{"compound": "orthorhombic YGa", "space_group": "Cmcm, No. 63", "method": "BEEF-vdW", "density of states N(E) averaged over approximately EF ± 0.4 eV [states/eV per atom]": 0.829}
{"compound": "hexagonal SnCo3Ge2", "space_group": "P6/mmm, No. 191", "method": "r2SCAN+rVV10", "average volume per atom [Å3/atom]": 14.2}
{"compound": "trigonal Ti5CrSe6", "space_group": "P-31m, No. 162", "method": "r²SCAN", "remark": "doubtful: it relaxed to a cell whose proportions differ from the given one's by over 8%", "ΔHf [eV atom⁻¹]": -1.14}
{"compound": "trigonal Zn6S3Se2Te", "space_group": "P3m1, No. 156", "method": "HISS", "conduction-band effective mass [mₑ]": 0.19}
{"compound": "gamma'-molybdenum monocarbide", "system": "pressurized to 12 GPa", "method": "WC", "density of states N(E) averaged over approximately EF ± 0.2 eV [states/eV per atom]": 0.345}
{"compound": "rhombohedral Lu2PbF2", "space_group": "R-3m, No. 166", "method": "rVV10", "density of states N(E) averaged over approximately EF ± 0.2 eV [states/eV per atom]": 0.493, "C11 [GPa]": 61.52, "C12 [GPa]": 13.75, "C13 [GPa]": 26.87, "C33 [GPa]": 42.89, "C44 [GPa]": 5.11}
{"compound": "rhombohedral InGa6P7", "space_group": "R3m, No. 160", "method": "r²SCAN", "ΔHf [eV atom⁻¹]": -0.48}
{"compound": "tetragonal AuNi2In", "space_group": "I-4m2, No. 119", "method": "BEEF-vdW", "lowest optical-branch frequency at the BZ center (negative for an imaginary mode) [cm^-1]": 107.5}
{"compound": "tetragonal K2AgAuH6", "space_group": "I4/mmm, No. 139", "method": "GGA-PBEsol", "ΔHf [eV atom⁻¹]": -0.16}
{"compound": "tetragonal NbVAl2", "space_group": "I4/mmm, No. 139", "method": "MS2", "calculated Eg [eV]": 0.00}
{"compound": "trigonal Ge5Si2C", "space_group": "P3m1, No. 156", "system": "under uniaxial strain of -0.75% in the [11-20] direction", "method": "SevenNet-0 (machine-learned potential)", "elastic strain energy [meV per atom]": 0.179, "axial stress under uniaxial loading (tensile positive) [GPa]": -0.394}
{"compound": "trigonal Cu2ThSb2", "space_group": "P-3m1, No. 164", "system": "in the Na2ThSb2 lattice", "method": "r²SCAN", "lowest optical-branch frequency at the BZ center (negative for an imaginary mode) [cm^-1]": 74.77}
{"compound": "MgSnN2", "space_group": "I-42d", "method": "r²SCAN", "remark": "doubtful: two programs disagree under PBEsol", "ΔHf [eV atom⁻¹]": -0.48}
{"compound": "tetragonal BaSr2Zn", "space_group": "I4/mmm, No. 139", "method": "HSE", "average volume per atom [Å3/atom]": 45.3}
{"compound": "tetragonal HfTiPd6Zn4", "space_group": "I4/mmm, No. 139", "method": "r²SCAN", "D_calc [g/cc]": 10.53, "avg. NN distance rNN [angstrom]": 2.661, "cell parameter a [angstrom]": 4.166, "lattice constant c [angstrom]": 20.46, "average nearest-neighbor distance around Ti (CN = 12) [angstrom]": 2.858, "average nearest-neighbor distance around Hf (CN = 12) [angstrom]": 2.858}
{"compound": "orthorhombic Ga3AlAsSbP2", "space_group": "Pmm2, No. 25", "method": "HISS+SOC", "average volume per atom [Å3/atom]": 22.6}
{"compound": "rhombohedral SrSnO3 (strontium stannate)", "space_group": "R-3, No. 148", "method": "r²SCAN", "average volume per atom [Å3/atom]": 14.7, "measured": "SrSnO3 (Pnma): volume = 13.07 Å³/atom (diffraction)"}
{"compound": "orthorhombic BN (boron nitride)", "space_group": "Fmm2, No. 42", "system": "[001]–[010] shear strain: +5.4%", "method": "LDA", "remark": "without LO-TO splitting", "maximum zone-center phonon frequency (no LO-TO splitting) [cm^-1]": 1419, "measured": "unstrained BN (hexagonal, AA' stacking, P63/mmc): highest zone-centre phonon = 1367 cm⁻¹ (infrared spectroscopy)"}
{"compound": "orthorhombic MnIr2", "space_group": "Cmmm, No. 65", "system": "under uniaxial strain of +3.6% in the [010] direction", "method": "HSE", "density of states N(E) averaged over approximately EF ± 0.2 eV [states/eV per atom]": 0.687, "DOS spin polarization near EF [%]": 25.84, "maximum site-projected spin moment [μ_B]": 4.093, "elastic strain energy [meV per atom]": 13.38, "axial stress under uniaxial loading (tensile positive) [GPa]": 8.505}
{"compound": "Rb2CaCl2I2", "space_group": "I4/mmm", "system": "+2% biaxial strain in the (001) plane", "method": "DD-RSH-CAM", "calculated Eg [eV]": 6.77}
{"compound": "MgZn2O3", "space_group": "P3m1", "system": "+4.5% biaxial strain in the (0001) plane, other dimensions held", "method": "r²SCAN", "avg. NN distance rNN [angstrom]": 2.012, "minimum distance from O to its nearest neighbors [angstrom]": 2.011, "distance from oxygen to the furthest atom in its first coordination sphere [angstrom]": 2.048}
{"compound": "Ca3SiS", "space_group": "Imma", "method": "r²SCAN", "ω_max(Γ) of the simulation cell [cm^-1]": 342.8}
{"compound": "orthorhombic In3PAs2", "space_group": "Imm2, No. 44", "method": "GFN1-xTB (tight binding)", "remark": "without LO-TO splitting", "maximum zone-center phonon frequency (no LO-TO splitting) [cm^-1]": 326}
{"compound": "HfZr2S6", "space_group": "C2/m", "method": "r2SCAN+D3(BJ)-ATM", "directionally averaged hole effective mass (harmonic mean) [mₑ]": 0.696}
{"compound": "tetragonal SrSiP", "space_group": "P4/nmm, No. 129", "method": "MACE-MPA-0 (machine-learned potential)", "remark": "without LO-TO splitting", "maximum zone-center phonon frequency (no LO-TO splitting) [cm^-1]": 489}
{"compound": "tetragonal LiO (lithium peroxide)", "space_group": "P42/mnm, No. 136", "system": "pressurized to 6 GPa", "method": "LDA", "calculated Eg [eV]": 3.19, "measured": "LiO (P63/mmc) at ambient pressure: optical gap = 3.0 eV (powder, 295 K, UV/Vis diffuse reflectance)"}
{"compound": "Heusler ScPd2Sn", "space_group": "Fm-3m", "method": "GGA-PBEsol", "density of states N(E) averaged over approximately EF ± 0.2 eV [states/eV per atom]": 0.472, "Fermi velocity averaged over the Fermi surface [10⁵ m/s]": 4.991, "Drude plasma energy ħω_p averaged over directions [eV]": 4.363, "directionally averaged resistivity–mean free path product [10⁻¹⁶ Ω m²]": 14.13}
{"compound": "hexagonal AuAg", "space_group": "P-6m2, No. 187", "method": "rev-vdW-DF2", "remark": "without LO-TO splitting", "maximum zone-center phonon frequency (no LO-TO splitting) [cm^-1]": 141}
{"compound": "orthorhombic VCu2", "space_group": "Immm, No. 71", "method": "HSE", "lowest optical-branch frequency at the BZ center (negative for an imaginary mode) [cm^-1]": 116.8}
{"compound": "tetragonal YNi2Si2", "space_group": "I4/mmm, No. 139", "system": "under biaxial strain of +2% in the (110) plane, other dimensions fixed", "method": "HSE", "density of states N(E) averaged over approximately EF ± 0.2 eV [states/eV per atom]": 0.434, "elastic strain energy [meV per atom]": 11.73, "mean biaxial stress (tension positive) [GPa]": 6.022}
{"compound": "monoclinic Sb2O3 (antimony trioxide)", "space_group": "P21/c, No. 14", "system": "ε_biax = -1.2% in the (010) plane", "method": "HSE06+D3(BJ)", "lowest optical-branch frequency at the BZ center (negative for an imaginary mode) [cm^-1]": 21.97}
{"compound": "TiMoWAl", "space_group": "P4mm", "method": "r²SCAN", "room-temperature resistivity [uOhm cm]": 25.8}